Calculated properties

* monoclinic Ti₅O₂(001) surface (space group C2/c, monoclinic), d_slab = 8.0 Å: DFT-LDA (remark: doubtful: it includes the strain energy of another functional's geometry) specific surface energy 2.38 J m-2
* rhombohedral Mg₄Pd₃ (space group R-3, rhombohedral), neutral point defect Va_Pd, 28-atom host supercell, Mg-rich regime: DFT-LDA (remark: doubtful: it includes the strain energy of another functional's geometry) formation energy E_f 0.17 eV
* tetragonal AgCuIn₂Se₄(100) surface (space group I-42m, tetragonal), d_slab = 5.9 Å: HSE calculated direct band gap 1.308 eV; vs experimental value: AgCuIn2Se4 (alloy, I-42d): band gap = 1.09 eV (film, 300 K, optical transmission)
* B20 NiSi (space group P213), (001) surface, 4.5 Å film: optPBE-vdW WF 4.92 eV; vs experimental value: NiSi (Pnma): work function = 4.84 eV (approximate value)
* rhombohedral Rb₃K₂AgSb₂ (space group R-3m, rhombohedral): MACE-MPA-0 (machine-learned potential) bulk modulus B0 16 GPa
* Ta₄AlC₃ MAX phase, point defect O_C (site 2 of 2), 16.7% O-doped: GGA-PBEsol (remark: doubtful: the cells may differ in a second way, such as a distortion that only some of them made, so their differences needn't come from the stated change) DOS near EF (about ±0.4 eV) 0.353 states/eV per atom
* KInH (space group R-3m), (11-20) surface, 7.6 Å film: GGA-PBEsol film thickness (nucleus to nucleus) 5.188 Å, shortest interatomic contact 1.908 Å
* TiCoAl2 (space group R3m), (11-20) surface, 8.5 Å film: GGA-PBEsol WF 3.58 eV
* AuCoO2 (space group R-3m), (11-20) surface, 10.0 Å film: HSE12s electron affinity χ 3.65 eV
* tetragonal Hf₅Co₄Zn (space group P4/mmm, tetragonal): r²SCAN calculated electronic band gap 0.00 eV
* Hf4Zr2TiN7 (space group R3m), O substituting for N (site 4 of 7), 4.76% O: PBEsol+U DOS near EF (about ±0.4 eV) 0.336 states/eV per atom
* tetragonal BaRh₄Sn₆(001) surface (space group I-42m, tetragonal), d_slab = 14.4 Å: GGA-PBEsol DOS near EF (about ±0.2 eV) 0.484 states/eV per atom
* hexagonal ZrCoGa(10-10) surface (space group P-62m, hexagonal), d_slab = 19.8 Å: optPBE-vdW calculated electronic band gap 0.00 eV
* NaCl-type YS, point defect Cl_S, 1/16 substitution: GGA-PBEsol DOS near EF (about ±0.4 eV) 0.459 states/eV per atom
* monoclinic Ga₆Te₃Se₂S (space group Cm, monoclinic): DFT-LDA calculated largest energy gap near the Fermi level 0.512 eV, calculated energy of the lowest unoccupied state relative to the highest occupied state 0.512 eV
* NpOS (space group P4/nmm), neutral Np vacancy, 24-atom cell: BEEF-vdW (remark: doubtful) DOS near EF (about ±0.4 eV) 1.296 states/eV per atom, spin polarization near the Fermi level 92.51 %
* tetragonal Ti₄Ru₅Ga (space group P4/mmm, tetragonal), point defect Al_Ga, 1/4 substitution: PET-MAD-S 1.6 (machine-learned potential) substitution energy E_sub -0.63 eV
* orthorhombic Mg₂C₃ (space group Pnnm, orthorhombic), point defect Ni_Mg, 12.5% Ni-doped: DD-PBE0 (remark: doubtful) calculated largest energy gap near the Fermi level 1.490 eV
* orthorhombic Ru₂B₃C (space group Fmm2, orthorhombic): MACE-MPA-0 (machine-learned potential) Debye temperature ΘD from the average sound velocity 714.1 K
* rhombohedral Sc₄Rh₂Ga(0001) surface (space group R-3m, rhombohedral), d_slab = 7.3 Å: r²SCAN WF 2.84 eV
* Y2Al (space group Pnma), (001) surface, 18.7 Å film: GGA-PBEsol WF 3.41 eV
* tetragonal ordered MgS₀.₂Te₀.₈(100) surface (space group I-4m2, tetragonal), d_slab = 9.0 Å: GGA-PBEsol (remark: doubtful: the cells may differ in a second way, such as a distortion that only some of them made, so their differences needn't come from the stated change) calculated electronic band gap 2.37 eV
* tetragonal CaCo₂Si₂N(100) surface (space group I4/mmm, tetragonal), d_slab = 3.7 Å: r²SCAN DOS near EF (about ±0.2 eV) 0.482 states/eV per atom, maximum spin magnetic moment on a single atom 1.248 μ_B
* tetragonal Hf₃Si₂ (space group P4/mbm, tetragonal), point defect Er_Hf (4-fold site), 8.33% Er-doped: HSE12s DOS near EF (about ±0.4 eV) 0.569 states/eV per atom, spin polarization near the Fermi level -4.80 %, net spin magnetisation per cell 3.839 μ_B, maximum spin magnetic moment on a single atom 3.098 μ_B
* monoclinic Sc₄CN (space group P2/m, monoclinic), neutral point defect C_N, 24-atom simulation cell: HISS DOS near EF (about ±0.4 eV) 0.470 states/eV per atom
* Au7GaSn2Sb2 (space group I4/mmm), neutral Ga-on-Au antisite (10-fold site), 24-atom cell: r²SCAN DOS near EF (about ±0.4 eV) 0.412 states/eV per atom
* monoclinic Zr₆FeZn (space group C2/m, monoclinic), neutral point defect Va_Zn, pure-element reservoirs, 32-atom supercell: r²SCAN formation energy E_f 1.39 eV
* trigonal Ba₃ScPb₂O₉ (space group P-3m1, trigonal), point defect Sb_Pb, 1/4 substitution: GGA-PBEsol substitution energy E_sub -4.19 eV
* Cu2O (space group Pn-3m), (311) surface, 5.1 Å film: vdW-DF E_vac − E_VBM 5.29 eV; vs experimental value: Cu2O (Pn-3m): ionisation energy = 5.15 eV (photoemission threshold)
* orthorhombic ZrSnTe₄ (space group Imma, orthorhombic): DFT-LDA (remark: doubtful: it includes the strain energy of another functional's geometry) E_f -0.41 eV/atom
* monoclinic ordered LaPt₄CuAl₀.₅Ga₁.₅ (space group Pm, monoclinic): GGA-PBEsol calculated electronic band gap 0.00 eV
* hexagonal Zr₅Pb₃ (space group P6₃/mcm, hexagonal), neutral point defect Va_Pb, 32-atom simulation cell: r2SCAN+SOC DOS near EF (about ±0.4 eV) 0.738 states/eV per atom